Simulation summary

| Crystal | Space group | System | Theory | Remark | Result | measured |
|---|---|---|---|---|---|---|
| CuNi | Pmma | - | r²SCAN | - | elastic Debye temperature 409.9 K | - |
| Zr₂Co₂Ag | Immm | - | vdW-DF3-opt1 | - | calculated band gap 0.00 eV | - |
| gallium dibromide | C2/m | at a pressure of 1.5 GPa | G0W0+BSE | - | median energy of the optical transitions 7.564 eV | - |
| PdSnTeSe₃ | P2₁ | ε_[010] = -1%, uniaxial | HSE | - | calculated band gap 0.57 eV | - |
| FeCoPtNi | Pmmm | +0.5% uniaxial strain along [010] | GGA-PBEsol | - | net magnetic moment 1.39 μB/atom | unstrained Fe0.25Co0.25Ni0.25Pt0.25 (alloy, Fm-3m): saturation moment per atom = 1.456 μB (50 K, isothermal magnetization curve) |
| C₁₄F₈S₂ | P2₁/c | - | DFT-LDA | doubtful: it relaxed to a cell whose proportions differ from the given one's by over 8% | formation energy -0.56 eV/atom | - |
| MgIn2 | I4/mmm | +4.5% uniaxial strain along [110] | r²SCAN | - | lowest optical phonon at the zone centre (negative if imaginary) 35.10 cm⁻¹ | - |
| Na3Ca3Sb2Bi | P-62m | on the lattice of Na3Sr3Sb2Bi | GGA-PBEsol | - | bulk modulus 22 GPa | - |
| Mn3Co2Pt3Ni4 | P2/m | +2.25% shear strain between [100] and [010] | GGA-PBEsol | - | net magnetic moment 1.27 μB/atom | - |
| selenium | P2₁ | - | TASK | doubtful | hole mass (harmonic mean over directions) 0.535 m_e | Se (trigonal, P3121): hole mass = 1.4 m_e (density-of-states) |
| Bi₂VAsO₈ | I4̄ | - | HSE | - | onset of strong absorption (10 per μm) 3.765 eV; reflectance at 589 nm 16.72 %; refractive index at 589 nm 2.383; extinction coefficient at 589 nm 0.000; refractive index at 193 nm 2.600; extinction coefficient at 193 nm 1.242 | - |
| SrPtNi₄ | P6̄m2 | - | r²SCAN | - | density of states within about 0.2 eV of the Fermi level 0.856 states/eV per atom; spin polarisation near the Fermi level -68.53 %; largest spin moment on one atom 0.724 μB | - |